Simulation summary

hexagonal gadolinium ruthenium phosphide Gd5Ru19P12 [P-62m] / r2SCAN / magnetisation: 0.15 T / spin polarisation at Fermi level: 4 %
trigonal lithium strontium molybdenum fluoride LiSrMoF6 [P312] / r2SCAN+U / magnetisation: 0.27 T
monoclinic intermetallic Fe3Ni7 [C2/m] / r2SCAN / magnetisation: 1.51 T / spin polarisation at Fermi level: -53 % [expt.: Fe0.3Ni0.7 (alloy, Fm-3m): saturation moment per atom = 1.26 μB (magnetisation)]
tetragonal barium manganese americium oxide BaMn2AmO5 [P4/mmm] / r2SCAN+U / magnetisation: 0.57 T / spin polarisation at Fermi level: 42 %